Formula  Space group  System  Method  Remark  Result  measured
B1 scandium monophosphide  -  -  DFT-PBE  -  E_f -1.52 eV per atom  formation enthalpy = -343 kJ/mol (298 K, Knudsen effusion at 1767-2209 K)
InN  F-43m  (110) surface, 5.3 Å film  DFT-PBE  -  ionisation energy 5.14 eV  -
PbGe3  P3m1  (11-20) facet, film 6.3 angstroms in thickness  DFT-r2SCAN  -  density of states N(E) averaged over approximately EF ± 0.2 eV 0.413 states/eV per atom  -
InAl2AsSb2  I-4m2  neutral Va_{As}, 30-atom cell, μi = μi(pure element)  WC  doubtful: it includes the strain energy of another functional's geometry  formation energy E_f 3.22 eV  -